- CaZn2P2 in P-3m1: PBE0 calculated smallest direct gap 2.51 eV
- rock-salt AgF in Fm-3m: r2SCAN+rVV10 atomic volume 14.6 Å³ per atom; vs measured: volume = 14.89 Å³/atom (diffraction)
- L12 ZrRh3: MS2 isotropic modulus of rigidity 132 GPa, effective isotropic Young modulus Y 335 GPa, aggregate Poisson's ratio 0.265, c11 366 GPa, c12 174 GPa, c13 174 GPa
- CeCoIn5 in P4/mmm: AM05 heat of formation -0.28 eV atom⁻¹
- Li3NiCoMnO6 in C2: vdW-DF3-opt2 cell parameter a 4.958 Å, unit-cell edge length b 8.585 Å, c lattice constant 4.983 Å, unit cell parameter beta 109.48 deg
- CsIO3 in R3m: LAK heat of formation -1.11 eV atom⁻¹; vs measured: CsIO3 (phase not stated): formation enthalpy = -525.9 kJ/mol (298 K)
- alpha-cobalt(II) orthosilicate: DFT-HSE06 isotropic modulus of rigidity 64.3 GPa, effective isotropic Young modulus Y 168 GPa, aggregate Poisson's ratio 0.308, c11 200 GPa, c12 98.6 GPa, c13 99.2 GPa; vs measured: shear modulus = 62 GPa (olivine, single crystal, 298 K, Hill average of single-crystal constants, resonance), Poisson's ratio = 0.316 (olivine, single crystal, 298 K, Hill average of single-crystal constants, resonance)
- ZnSc2S4 in Fd-3m, at the r2SCAN geometry: DD-r2SCANH with spin-orbit coupling calculated smallest direct gap 1.82 eV; vs measured: band gap = 2.1 eV (spinel)
- tetragonal lanthanum oxychloride in P4/nmm: revPBE+D3 heat of formation -3.27 eV atom⁻¹; vs measured: formation enthalpy = -1005 kJ/mol (powder, 298 K, LaCl3 hydrolysis equilibrium with La solution calorimetry)
- Hg3Se2Br2 in C2/m: DFT-r2SCAN heat of formation -0.46 eV atom⁻¹
- nickel thiophosphate in C2/m: HSE06+D3 (remark: D3 may have made this false; in its own antiferromagnetic order) net magnetic moment μ 0.00 μ_B/atom
- ScAg2 in I4/mmm: DFT-PBE cell parameter a 3.569 Å, c lattice constant 8.965 Å; vs measured: a = 3.519, c = 8.992 Å (MoSi2 type)
- Mn5Si3O12 in Ia-3d: r2SCAN+D3 (remark: D3 may have made this false) heat of formation -2.48 eV atom⁻¹
- cubic triniobium tin: DFT-PBEsol c33 232 GPa, c44 33.8 GPa, c66 33.8 GPa; vs measured: C44 = 39.6 GPa (single crystal, 300 K, 24.5 at.% Sn, ultrasonic)
- Hg3AsS4Cl in P63mc: revTPSS calculated smallest direct gap 1.90 eV
- AlB2-type magnesium diboride: DFT-PBE atomic volume 9.6 Å³ per atom; vs measured: volume = 9.68 Å³/atom (diffraction)
- lead tetraborate in Pmn21: r2SCANh heat of formation -2.44 eV atom⁻¹; vs measured: formation enthalpy = -2858 kJ/mol, or -2.468 eV/atom (298 K)
- BaFeF4 in Cmc21: PBE+D3 Fe spin moment 3.28 μ_B; vs measured: ordered moment = 4.1 μB (for Fe, 4.2 K)
- full-Heusler Ni2HfSn in Fm-3m: r2SCAN+D4 longitudinal wave velocity vl 4.66 km/s, shear wave velocity 2.25 km/s, TD 300 K; vs measured: Debye temperature = 280 K (calorimetric, low-temperature specific heat)
- pyrite-type rhodium diselenide: DFT-PBE atomic volume 18.8 Å³ per atom; vs measured: volume = 17.84 Å³/atom (diffraction)
- NGO in Pnma: optB88-vdW cell parameter a 5.590 Å, unit-cell edge length b 7.777 Å, c lattice constant 5.461 Å; vs measured: a = 5.498 Å (295 K, X-ray Bond method, on the paper's own axes)
- rock-salt SrO in Fm-3m: PET-OMat, Reuss's bound at 300 K, on a structure that the potential relaxed and DFT didn't bulk modulus B0 79 GPa; vs measured: bulk modulus = 91.2 GPa (adiabatic)
- cerium tritelluride in Cmcm: optB86b-vdW Ce spin moment 0.68 μ_B
- CuCd(SeO3)2 in P21/c: DFT (LDA) atomic volume 13.3 Å³ per atom; vs measured: volume = 14.13 Å³/atom (293 K, diffraction)
- platinum diselenide in P-3m1: HSE06+D3 (remark: the same as without the splitting, since it is a metal in HSE06+D3) highest Γ-point phonon frequency including LO-TO splitting 241 cm-1
- KBOC in R3m: r2SCANh cell parameter a 10.052 Å, c lattice constant 8.852 Å; vs measured: a = 10.062, c = 8.836 Å (293 K, diffraction)
- MnGa4 in Im-3m: r2SCAN+rVV10 cell parameter a 5.548 Å; vs measured: a = 5.596 Å (cubic PtHg4 type, 300 K, powder X-ray diffraction)
- OsO4 in C2/c: MACE-MPA-0 (a learned potential that was trained on PBE), at its own relaxed structure and not DFT's atomic volume 21.4 Å³ per atom; vs measured: OsO4 (C2): volume = 16.43 Å³/atom (diffraction)
- orthorhombic calcium silicon nitride: DFT (LDA) cell parameter a 5.053 Å, unit-cell edge length b 10.054 Å, c lattice constant 14.683 Å; vs measured: a = 5.123, b = 10.207, c = 14.823 Å (150 K, diffraction, on the paper's own axes)
- cubic calcium titanium oxide: B3LYP heat of formation -3.38 eV atom⁻¹; vs measured: CaTiO3 (orthorhombic perovskite, Pnma): formation enthalpy = -1660.6 kJ/mol, or -3.4423 eV/atom (298 K)
- lead(II,IV) oxide in P42/mbc: r2SCAN+D4 cell parameter a 8.939 Å, c lattice constant 6.601 Å; vs measured: a = 8.811, c = 6.563 Å
- CsSmGeSe4 in P212121, on the r2SCAN+rVV10 structure: r2SCAN0 (remark: 4f levels left out) calculated bandgap energy 3.47 eV; vs measured: band gap = 2.2 eV (orthorhombic)